orthorhombic C1 N2 Ta3 (space group Imm2, #44) (Imm2 site ordering, fraction of unlike pairs = 33%) was studied in revTPSS (remark: doubtful: it includes the strain energy of another functional's geometry), where its ΔE<sub>f</sub> equals -0.9 eV atom⁻¹.
Within DFT (PBEsol), orthorhombic ordered Mg<sub>0.6</sub>Zn<sub>0.4</sub>S (space group Immm, #71) (-3% strain along [010], no Poisson relaxation) is found to have an average nearest-neighbour interatomic distance of 2.484 Å, a shortest center-to-vertex distance in the Mg coordination polyhedron of 2.484 Å and a largest Mg–ligand distance in the first coordination shell of 2.594 Å.
Within DFT (PBEsol), Sc3AlN4 (space group R-3m) is found to have a density of 4.333 g/cc, an average nearest-neighbour interatomic distance of 2.174 Å, an a-axis lattice constant of 3.097 Å, a c of 30.16 Å and an average distance from the Al site to its 6 nearest neighbors of 2.113 Å.
Within DFT-LDA, monoclinic Cd3 Mn3 O8 (space group C2/m, #12) is found to have a largest on-site spin moment of 3.839 μB.
Within DFT-LDA, wurtzite GaN (space group P63mc) is found to have a stiffness matrix element C33 of 402.8 GPa, a stiffness matrix element C44 of 94.65 GPa, a Poisson's ratio ν<sub>H</sub> in the Hill approximation of 0.264, an estimated Vickers hardness (empirical correlation) of 16.83 GPa, a polycrystalline longitudinal sound velocity of 7.488 km s⁻¹ and a S-wave velocity of the polycrystalline material of 4.242 km s⁻¹. Experiment gives it a C33 of 398 GPa (single crystal, 300 K), a C44 of 105 GPa (wurtzite, single crystal, bulk), a Poisson's ratio of 0.23 (wurtzite), a microindentation hardness of 10.2 GPa (wurtzite), a longitudinal speed of sound of 7.799 km/s (single crystal, average of measured single-crystal elastic constants) and a transverse speed of sound of 4.44 km/s (from the single-crystal elastic constants).
Within DFT (PBEsol), a sheet of Bi1 In1 Se3 (uniaxial strain ε<sub>yy</sub> = +3.6%, y in-plane and ⊥ shortest lattice vector) is found to have an electron affinity of 5.0 eV.
Within PET-OMat-S (machine-learned potential), tetragonal Cr1 Te2 Tl1 (space group P4/mmm, #123) (remark: doubtful: it relaxed to a cell whose proportions differ from the given one's by over 8%) is found to have a mean atomic volume of 28 Å3/atom.
hexagonal S6 Ta1 Te2 W3 (space group P-6m2, #187) was studied in PBE+D3(BJ), where its ΔE<sub>f</sub> equals -0.7 eV atom⁻¹.